In the lab, undoped CuO2Y (phase not stated) shows an optical gap of 3.5 eV. According to DFT-HSE06, Rh replacing Cu in delafossite CuO2Y (space group R-3m, #166) (sublattice concentration 1/7) has a calculated widest gap near the Fermi level of 2.138 eV, a calculated gap between filled and empty levels of 2.138 eV, a net spin moment of the cell of 2 μB and a largest spin moment on one atom of 1.414 μB.
In experiments on Mg2O4Si (Pnma), the optical gap is 8.4 eV (optical absorption and reflectivity). According to DFT-HSE06, ringwoodite (Mg2O4Si) has a calculated widest gap near the Fermi level of 7.005 eV and a calculated gap between filled and empty levels of 7.005 eV.